| Formula | Space group | System | lab value | Method | Remark | Result |
|---|---|---|---|---|---|---|
| LaCeCu2Sn2 | P-3m1 | 1:1 superlattice | - | SevenNet-0 (machine-learned potential) | - | shear modulus (VRH average) 20.95 GPa; modulus of elasticity (Hill average) 56.35 GPa; highest zone-center phonon frequency of the computed cell 159.3 cm^-1 |
| AgPb | P4/mmm | 1:1 superlattice | - | SCAN | - | ρ × λ parallel to the c axis 11.00 10⁻¹⁶ Ω m² |
| tetragonal tungsten(VI) oxide | P4/nmm | - | volume = 13.83 Å³/atom (diffraction) | PET-OMAD-S (machine-learned potential) | - | atomic volume 13.9 Å^3/atom |
| NiAs-type nickel bismuthide | - | - | formation enthalpy = -7.4 kJ/mol (298.15 K, solution calorimetry in liquid Bi) | GGA-PBEsol | - | heat of formation -0.05 eV atom⁻¹ |
| InZnSiN3 | Cc | - | - | PET-OMat-S+D3(BJ) (machine-learned potential) | - | atomic volume 11.9 Å^3/atom |
| Ti2Ta2Si3Ge | Pm | - | - | GGA-PBE | - | lattice constant a 4.741 Å; unit cell dimension b 3.463 Å; c-axis length 7.753 Å; crystal density 8.018 g/cc; mean nearest-neighbor separation 2.591 Å; β (conventional cell) 90.08 degrees |
| PtRuNi2Si2Ge2 | Pm | 1 + 1 superlattice | - | PET-OMat-S (machine-learned potential) | - | heat of formation -0.41 eV atom⁻¹ |
| MgCdO2 | Cm | - | - | GGA-PBE | - | crystal density 4.851 g/cc; mean nearest-neighbor separation 2.050 Å; lattice constant a 12.45 Å; unit cell dimension b 3.461 Å; c-axis length 6.071 Å; β (conventional cell) 118.0 degrees |
| PtSSe | - | 2D sheet, bilayer, 180° twist, Se on top of Pt | - | PBE+D3(BJ) | doubtful | ionisation energy 6.00 eV |
| MoTe2 (molybdenum ditelluride) | - | 2D sheet, bilayer, 180° twist, Te on top of Te | - | r2SCAN+rVV10 | - | ionisation energy 5.02 eV |
| HgAs2 | I4_122 | - | - | GGA-PBEsol | - | atomic volume 25.3 Å^3/atom |
| CrMoNi6 | P21/m | 2 + 2 superlattice | - | GGA-PBE | not the ground state | atomic volume 11.5 Å^3/atom |
| RbCuS2 | Cmcm | - | - | r²SCAN | doubtful | reciprocal of the direction-averaged inverse hole effective mass 1.491 m_e |
| CrS2 | I-42d | - | - | GGA-PBE | - | atomic volume 24.6 Å^3/atom |
| Mn2NiCuBi2 | P-4m2 | - | - | GGA-PBEsol | - | computed E_gap 0.00 eV |
| InGaS2 | - | 2D sheet, two monolayers in the same orientation, sulfur above sulfur | - | PBE+D3(BJ) | - | adhesion energy between the two layers 0.187 J/m^2 |
| SnPbGe2P2As2 | Cm | 1:1 superlattice | - | GGA-PBEsol | - | density of states within about 0.4 eV of the Fermi energy 0.311 states/eV per atom |
| HfSTe | - | 2D sheet, bilayer, 180° twist, Te on top of Hf | - | PBE+D3(BJ) | - | computed E_gap 0.00 eV |
| InGaSeTe | - | 2D sheet | - | HSE06@PBE | - | computed direct gap Eg,dir 1.027 eV |
| Ga2SeS | - | sheet, two layers, parallel, S over Ga | - | PBE+D3(BJ) | - | adhesion energy between the two layers 0.293 J/m^2 |
| PbZrO3 (PZO) | P4mm | - | - | HSE03 | - | computed E_gap 3.01 eV |
| HgZnSSe | R3m | - | - | GGA-PBEsol | - | atomic volume 23.9 Å^3/atom |
| MoVTeSSe2 | P3m1 | 2:2 superlattice | - | rev-vdW-DF2 | - | heat of formation -0.65 eV atom⁻¹ |
| ScAlB2N4 | P3m1 | 2:2 superlattice | - | LDA | - | computed E_gap 1.50 eV |